{"formula": "Ir₂TaTi₃", "sg": "Cmmm, no. 65", "xc": "r²SCAN+rVV10+SOC", "formation energy [eV/atom]": -0.70}
{"formula": "BiSI", "sg": "C2/m", "xc": "r²SCAN+D3(BJ)", "formation energy [eV/atom]": -0.64, "lab value": "BiSI (Pnma): formation enthalpy = -116.3 kJ/mol (powder, 298 K, decomposition pressure measurements)"}